First-principles data

## α-BaCu<sub>2</sub>S<sub>2</sub>
HSEsol results
E<sub>f</sub>: -1.19 eV atom⁻¹

## Li<sub>2</sub>Ni<sub>3</sub>VO<sub>8</sub> (#160)
r²SCAN results
mean atomic volume: 9.5 Å³ per atom

## alpha-cesium lead iodide
r2SCAN+rVV10 results
magnetic moment: 0.00 Bohr magnetons per atom

## Li<sub>3</sub>P<sub>2</sub>O<sub>2</sub>N<sub>3</sub> (#36)
r²SCAN results
magnetic moment: 0.00 Bohr magnetons per atom

## inverse spinel nickel ferrite (#74)
r2SCAN+U results
magnetic moment: 1.14 Bohr magnetons per atom
lab value: NiFe2O4 (inverse spinel, Fd-3m): saturation moment per atom = 0.343 μB (0 K)

## tetragonal lanthanum oxychloride (#129)
r²SCAN results
mean atomic volume: 19.6 Å³ per atom
lab value: volume = 19.46 Å³/atom (diffraction)

## HgTaO3 (P-31m)
r2SCAN+rVV10 results
mean atomic volume: 18.1 Å³ per atom

## Ag<sub>2</sub>AlTe<sub>2</sub>I (#119)
r2SCANh results
magnetic moment: 0.00 Bohr magnetons per atom

## CrRhO2(OH)2 (Pmc21)
r2SCAN+U+rVV10 results
mean atomic volume: 9.0 Å³ per atom

## Li<sub>3</sub>CoCr<sub>3</sub>O<sub>8</sub> (#166)
r2SCAN+U results
E<sub>f</sub>: -2.12 eV atom⁻¹

## B2 TiOs (#221)
GGA-PBE results
shear modulus: 133.4 GPa
elastic modulus: 339 GPa

## Ca<sub>2</sub>NiMnO<sub>6</sub> (#146)
r2SCAN+U results
remark: the magnetic order is undecided
magnetic moment: 0.30 Bohr magnetons per atom

## NaC9 (Cmmm)
r2SCAN+rVV10 results
density ρ: 1.97 g/cm3
E<sub>coh</sub> per atom: 7.02 eV atom⁻¹
density of states at the Fermi level: 0.202 per eV per atom

## BaPdZrSe3 (Cmcm)
optB86b-vdW results
computed band gap: 0.00 eV

## Ba<sub>2</sub>Cu<sub>3</sub>O<sub>4</sub>Cl<sub>2</sub> (#139)
r²SCAN results
compression modulus: 57 GPa

## CsMo<sub>2</sub>F<sub>7</sub> (#123), transition: Néel
r2SCAN+U fit to orders, mean field results
mean-field T_N from exchange constants fitted to magnetic orderings: 272 K